First-principles data

Q: What does rev-vdW-DF2 give for orthorhombic NbMo2Si6 (No. 21)?
A: The electronic density of states near the Fermi level (within about 0.2 eV) is 0.296 states/eV per atom.

Q: What does PBE give for ZrMo2Cr (P2/m)?
A: The polycrystalline shear wave velocity is 2.693 km/s and the Debye characteristic temperature from elastic data is 356.7 K.

Q: What does r2SCAN give for trigonal Ga2AlPAs2 (No. 156) (+0.75% biaxial strain in the (11-20) plane) (remark: without LO-TO splitting)?
A: The highest Γ-point phonon frequency is 412 cm⁻¹.

Q: What does PBEsol give for ErPt5 (P6/mmm) (-0.8% uniaxial strain along [11-20])?
A: The c is 4.398 Å, the crystal density is 17.91 g cm⁻³, the average nearest-neighbor distance is 2.712 Å, the minimum distance from Er to its nearest neighbors is 3.035 Å, the longest Er–neighbour distance in the first coordination sphere is 3.439 Å and the strain averaged over the two transverse directions is 0.229 %.

Task: estimate the rSCAN result for trigonal GeSi2 (No. 164).
Answer: computed min. direct gap 1.502 eV

Task: estimate the HSE06@PBE result for NaCl-type KF.
Answer: computed min. direct gap 8.901 eV
When it is measured, the band gap is 10.8 eV (rock salt, mostly low-temperature values).

Task: estimate the PET-OMat-S+D3(BJ) (machine-learned potential) result for trigonal Al2InN3 (No. 164).
Answer: average volume per atom 9.7 Å^3/atom

Task: estimate the LDA result for 2H-SnS2 (P-3m1) (-0.5% biaxial strain in the (0001) plane).
Answer: energy relative to the unstrained structure 0.547 meV per atom and half-trace of the in-plane stress tensor (compression negative) -0.775 GPa

Q: What does LAK give for rhombohedral LaBiFe2O6 (No. 155) (spins alternating (0001) planes)?
A: The computed min. direct gap is 2.079 eV.
When LaBiFe2O6 (orthorhombic perovskite, Pnma) is measured, the band gap is 2.17 eV (ceramic, UV-Vis-NIR diffuse reflectance).

Task: estimate the r2SCAN result for trigonal Mg2SSe (No. 156).
Answer: crystal density 2.724 g cm⁻³, average nearest-neighbor distance 2.486 Å, lattice parameter a 4.118 Å, c 13.25 Å and mean distance between the magnesium site and the 4 closest atoms 2.511 Å

Q: What does PBEsol give for hexagonal ZrNiAl (No. 189) (-4.5% biaxial strain in the (0001) plane)?
A: The computed electronic band gap is 0.00 eV.

Task: estimate the PBE+D3(BJ) result for hexagonal WPI (No. 187) (at 4 GPa).
Answer: dilatation ΔV/V -4.208 %

Task: estimate the PBE result for a free-standing 2D crystal of InS (on the lattice of InSe).
Answer: EA 5.33 eV

Q: What does MACE-MPA-0+D3(BJ) (machine-learned potential) give for trigonal Mo2S3Se (No. 156) (+1.5% uniaxial strain along [1-100]) (remark: without LO-TO splitting)?
A: The highest Γ-point phonon frequency is 473 cm⁻¹.

Task: estimate the r2SCAN result for monoclinic KLiNb2O6 (No. 5) (+0.8% biaxial strain in the (001) plane).
Answer: computed min. direct gap 4.012 eV

Q: What does GLLB-SC give for cubic NbCoPb (No. 216) (+3% biaxial strain in the (110) plane)?
A: The computed min. direct gap is 0.951 eV.

Q: What does r2SCAN give for a free-standing 2D crystal of TaNbS2Se2 (+0.8% biaxial strain in its plane)?
A: The vacuum work function is 5.04 eV.

Task: estimate the MACE-MPA-0 (machine-learned potential) result for tetragonal AuSn3 (No. 139).
Answer: ΔE_f 0.03 eV/atom

Q: What does PBEsol give for cubic NiSe2 (No. 205)?
A: The lattice parameter a is 5.833 Å, the crystal density is 7.251 g cm⁻³, the average nearest-neighbor distance is 2.416 Å, the minimum distance from Se to its nearest neighbors is 2.416 Å and the longest Se–neighbour distance in the first coordination sphere is 2.552 Å.
In experiments on it, a = 5.96 Å (pyrite) and the density is 6.7948 g/cm³ (300 K).

Task: estimate the LDA result for tetragonal NiAg3 (No. 139).
Answer: computed electronic band gap 0.00 eV

Q: What does PBE give for orthorhombic Ba3Ti2SnO9 (No. 25) (+1.6% uniaxial strain along [100])?
A: The energy relative to the unstrained structure is 2.034 meV per atom and the axial stress under uniaxial loading (tensile positive) is 3.026 GPa.

Q: What does PBEsol give for orthorhombic PtIr2Al6 (No. 47) (+1% biaxial strain in the (001) plane)?
A: The average volume per atom is 17.3 Å^3/atom.

Task: estimate the PBEsol result for rhombohedral La3ScO6 (No. 146).
Answer: m_e* 0.77 m₀

Q: What does LDA give for cubic MnFe (No. 221)?
A: The net magnetization is 1.46 μB/atom.